Calculated properties

1. Zr6Co5Ni (Immm): r2SCAN net magnetic moment 0.33 μB/atom
2. CuCoZr (Cmcm): r2SCAN net magnetic moment 0.00 μB/atom
3. Tl2U2HfTe6 (C2/m): r2SCAN+rVV10 net magnetic moment 0.55 μB/atom
4. åkermanite-type MnBa2Ge2O7: r2SCAN+U net magnetic moment 0.00 μB/atom
5. PuSb4O12 (Im-3): r2SCAN+U net magnetic moment 0.24 μB/atom
6. MgEuBaSb2 (Cmc21): r2SCAN+rVV10 net magnetic moment 1.40 μB/atom
7. NiPuC2 (Amm2): r2SCAN net magnetic moment 0.00 μB/atom
8. AlPtTeO6 (P42nm): r2SCAN net magnetic moment 0.00 μB/atom
9. La2Mn12GaGe11 (Cm): r2SCAN net magnetic moment 0.00 μB/atom
10. AuNi2La5 (I4/mcm): r2SCAN net magnetic moment 0.16 μB/atom
11. Ru3MnNb2 (P63/mmc): r2SCAN net magnetic moment 0.00 μB/atom
12. Zr3NiCu2 (Cmmm): r2SCAN net magnetic moment 0.00 μB/atom
13. Co2TiSc (P4/mmm): r2SCAN net magnetic moment 0.27 μB/atom
14. Sn2NiCo (P2/m): r2SCAN net magnetic moment 0.00 μB/atom
15. Zn2EuAs2 (P-3m1): r2SCAN net magnetic moment 1.40 μB/atom; vs experiment: saturation moment per atom 1.4 μB (trigonal, single crystal, 2 K, VSM magnetization)
16. Al2Ir2Mn2TaTi (P-4m2): r2SCAN net magnetic moment 0.12 μB/atom
17. TiYBa2O6 (Fm-3m): r2SCAN net magnetic moment 0.10 μB/atom
18. GdO2H2Cl (P21/m): r2SCAN net magnetic moment 0.00 μB/atom
19. U2Tl5Br12 (C2/m): r2SCAN+U net magnetic moment 0.26 μB/atom
20. Ir3RuSr8O16 (I-4): r2SCAN net magnetic moment 0.00 μB/atom
21. Np2AcO8 (Cm): r2SCAN+U net magnetic moment 0.09 μB/atom
22. InZn2V (P4/mmm): r2SCAN net magnetic moment 0.00 μB/atom
23. Ba4Ru3O10 (I4/mmm): r2SCAN net magnetic moment 0.36 μB/atom
24. Y2NbMnSi2 (P-4m2): r2SCAN net magnetic moment 0.56 μB/atom